DFT results

crystal, symmetry, case, method, atomic volume [Å^3/atom], measured
Na3Ag3Zn2NiO6, P31m, -, DFT (r2SCAN), 13.2, -
Ag2Sb2SeS5, Cm, at 6 GPa, DFT (r2SCAN), 21.2, -
ZnS, P63mc, at 2.5 GPa, Stillinger-Weber (force field), 19.2, "ZnS (16-layer polytype, P63mc) at ambient pressure: volume 19.78 Å³/atom (diffraction)"
NbAl8, I4/mmm, -, hybrid DFT (HSE06), 16.3, -